Calculated properties

DFT-HSE06 predicts that Sc₂Ni₂Si [Immm] (-0.75% biaxial strain parallel to (001)) (remark: without LO-TO splitting) has a top optical phonon of 384 cm-1.

DFT-r2SCAN gives MgIn2Se4 [I-42m] (-0.8% biaxial strain in the (110) plane) (remark: without LO-TO splitting) a top optical phonon of 287 cm-1.

r2SCAN+D3(BJ) gives LiVF₆ [C2/m] (remark: without LO-TO splitting) a top optical phonon of 692 cm-1.

In experiments on NiSi (Pnma), the highest zone-centre phonon is 398 cm⁻¹ (film, Raman scattering at room temperature). DFT-PBEsol gives MnP-type nickel monosilicide (+2% [100] uniaxial strain) (remark: without LO-TO splitting) a top optical phonon of 414 cm-1.

rVV10 predicts that NbSn2S2Se4 [P3m1] (remark: without LO-TO splitting) has a top optical phonon of 320 cm-1.

DFT-r2SCAN predicts that CdSiAsP [I212121] (on the lattice of ZnSiAsP) (remark: without LO-TO splitting) has a top optical phonon of 538 cm-1.

DFT-PBEsol gives MgAlSiN₃ [P2₁] (remark: without LO-TO splitting) a top optical phonon of 884 cm-1.

rVV10 predicts that Zr₂SSe₂Te [P3m1] (remark: without LO-TO splitting) has a top optical phonon of 289 cm-1.

rVV10 gives Sn₂ZrF₈ [C2/m] (+1.2% biaxial strain parallel to (001)) (remark: without LO-TO splitting) a top optical phonon of 560 cm-1.

PET-MAD-S 1.6 (machine-learned potential) gives K₂CdF₆ [Fm-3m] (cell parameters taken from Rb₂CdF₆) (remark: without LO-TO splitting) a top optical phonon of 484 cm-1.

PET-OMat-S+D3(BJ) (machine-learned potential) predicts that triiodoborane (BI₃) [P6₃/m] (at a pressure of 2 GPa) (remark: without LO-TO splitting) has a top optical phonon of 689 cm-1.

DFT-PBEsol gives SrMn₂H₆ [P6/mmm] (remark: without LO-TO splitting) a top optical phonon of 1333 cm-1.

DFT-HSE06 predicts that AgZnAlS₃ [Cm] (cell parameters taken from AgZnGaS₃) (remark: without LO-TO splitting) has a top optical phonon of 474 cm-1.

vdW-DF2 gives lithium silicofluoride (Li₂SiF₆) [P-31m] (remark: without LO-TO splitting) a top optical phonon of 638 cm-1.

rVV10 predicts that Hf₄S₅Te₃ [Pm] (+0.8% [100] uniaxial strain) (remark: without LO-TO splitting) has a top optical phonon of 300 cm-1.

optB88-vdW gives ZrWS₃Se [P3m1] (remark: without LO-TO splitting) a top optical phonon of 366 cm-1.

r2SCAN+D3(BJ) predicts that CdCl2-type anhydrous magnesium chloride (remark: without LO-TO splitting) has a top optical phonon of 353 cm-1.

PET-MAD-S 1.6 (machine-learned potential) gives Ti₃WAl₂ [P4/mmm] (remark: without LO-TO splitting) a top optical phonon of 339 cm-1.

DFT-PBEsol predicts that Na₂AlGaSe₄ [I-42m] (remark: without LO-TO splitting) has a top optical phonon of 365 cm-1.

DFT-HSE06 predicts that InAl2P2As [I-4m2] (remark: without LO-TO splitting) has a top optical phonon of 433 cm-1.

DFT-HSE06 gives ScAgZnSn [Pmmm] (remark: without LO-TO splitting) a top optical phonon of 238 cm-1.

DFT-HSE06 gives Al3N2P [P3m1] (remark: without LO-TO splitting) a top optical phonon of 799 cm-1.

HSE06+D3(BJ) gives MoSeTe [Pm] (remark: without LO-TO splitting) a top optical phonon of 343 cm-1.

MACE-MPA-0 (machine-learned potential) gives V₅Cu [Cmmm] (remark: without LO-TO splitting) a top optical phonon of 203 cm-1.